First-principles data

formula & symmetry & lab value & functional & result \\
\hline
Co2CN & P-6m2 & - & PBEsol & formation energy 0.52 eV/atom \\
Ni$_3$HgN & Pm$\bar{3}$m & - & r2SCAN & formation energy -0.02 eV/atom \\
SrAgGeTaO$_6$ & P4/nmm & - & HSE06 & magnetic moment 0.00 μB/atom \\
double perovskite Ca$_3$WO$_6$ & - & formation enthalpy -2930 kJ/mol, or -3.04 eV/atom (298 K, thermochemical tables) & r2SCAN+rVV10 & formation energy -3.11 eV/atom \\
Ba2Sr3O(O2)4 & I4/mmm & - & HSE06 & calculated least direct gap 3.42 eV; calculated band gap with spin-orbit coupling 3.39 eV \\
Hf$_{13}$TaAs$_{14}$ & P6$_3$ & - & r2SCAN & formation energy -1.09 eV/atom \\
BaGeF$_6$ & R$\bar{3}$m & - & r2SCAN & formation energy -3.37 eV/atom \\
La$_3$ThO$_6$I & C2/m & - & r2SCAN & mean surface energy of the equilibrium shape 0.43 J/m²; share of the equilibrium shape on its main form of face 37 %; flatness of the equilibrium shape 1.35; elongation of the equilibrium shape 1.37; sphericity of the equilibrium shape 0.81; formation energy of a 5 nm particle -3.549 eV per atom \\